According to hybrid DFT (HSE06), Cd4ZnHgSe5Te in Cm (uniaxially strained by -1.5% along [001]) has a calculated min. direct gap of 1.024 eV, an energy difference ΔE with respect to the unstrained lattice of 0.937 meV per atom and a σ (uniaxial, tension positive) of -0.627 GPa.

At the DFT-PBEsol level, calcium zinc oxide (Ca2ZnO3) in P-3m1 shows a bulk modulus B of 133 GPa.

At the MACE-MPA-0 (machine-learned potential) level, a sheet of Sn2PtS6 (remark: without LO-TO splitting) shows a highest-frequency Γ mode without LO–TO splitting of 324 1/cm.

According to rVV10, P2TeS8 in C2/m (remark: doubtful: it relaxed to a cell whose proportions differ from the given one's by over 8%) has a conduction-band effective mass of 0.20 m_0.

According to PBEsol+DMFT, intermetallic Pd2AgCu2In in P-6m2 has a maximum long-time d-shell magnetic moment in the paramagnetic phase of 0.010 Bohr magnetons, a maximum short-time (τ = 0) d-shell moment of 0.639 Bohr magnetons and a ratio of the quasiparticle effective mass to the band mass of 1.010.

According to TASK, cadmium manganese selenide (CdMnSe2) in Cm has a maximum spin magnetic moment on a single atom of 4.458 Bohr magnetons.

According to OFR2, PbCdSTe in R3m ((0001) plane strained biaxially by +3%) has a calculated min. direct gap of 0.728 eV.

According to hybrid DFT (HSE06), intermetallic Ti3Ag3Ir2 in R-3m has a N(E) within ~0.2 eV of E_F of 0.539 states/eV per atom.

At the DFT (r2SCAN) level, ordered HgMn3S3.5Se0.5 in P3m1 (remark: not the ground state) shows a magnetic moment of 1.88 μB per atom.

According to vdW-DF2, SnCd2STe2 in Imm2 (on the lattice of SnGe2STe2) has a N(E) within ~0.2 eV of E_F of 0.242 states/eV per atom.

According to mBEEF, H2TeNF5 in P21 (remark: doubtful: it includes the strain energy of another functional's geometry) has a formation energy from the elements of -1.51 eV per atom.

According to AM05, Ni3AgIn4 in Im-3m (remark: doubtful) has a N(E) within ~0.4 eV of E_F of 0.453 states/eV per atom.

At the hybrid DFT (HSE06) level, hafnium niobium oxide (Hf3NbO8) in Cmmm (uniaxially strained by +2% along [001]) (remark: doubtful: a missing or small moment may come from starting with too little spin, or none) shows a N(E) within ~0.4 eV of E_F of 0.250 states/eV per atom.

In the lab, unstrained PbO2 (P42/mnm) shows a volume of 13.88 Å³/atom (diffraction). According to DFT (r2SCAN), pyrite-type PbO2 (uniaxially strained by +4.5% along [001]) has an average volume per atom of 13.2 A^3/atom.

According to rev-vdW-DF2, intermetallic SrCuSn in P63/mmc (remark: doubtful: it includes the strain energy of another functional's geometry) has a formation energy from the elements of -0.42 eV per atom.

At the hybrid DFT (HSE06) level, lanthanum rhodium phosphide (LaRhP) in I41md shows a N(E) within ~0.2 eV of E_F of 0.398 states/eV per atom.